First-principles data

Q: What does HISS give for the wolframite-type MoMgO4 (110) surface (10.9 Å film)?
A: The calculated minimum vertical band gap is 4.974 eV.
When MoMgO4 (C2/m) is measured, the optical gap is 4.97 eV (the energy at which the edge's Urbach tails converge, from 100 to 500 K, by optical absorption, on a single crystal).

Task: estimate the DFT (PBEsol) result for GaRh2Ir4Mo [P4/mmm, no. 123].
Answer: v_t (polycrystal) 3.189 km s⁻¹ and Debye temperature Θ_D from the average sound velocity 438.7 K

Q: What does PET-OMAD-S (machine-learned potential) give for a neutral V_N center (site 4 of 4) in In3N2As [Cm, no. 8] (36-atom cell, from the pure elements)?
A: The ΔE_f is 1.01 eV.

Task: estimate the r2SCAN+D3(BJ) result for the (010) surface of Zr5In [Cmmm] (20.4 Å film) (remark: doubtful: it includes the strain energy of another functional's geometry).
Answer: surface formation energy 2.06 J/m2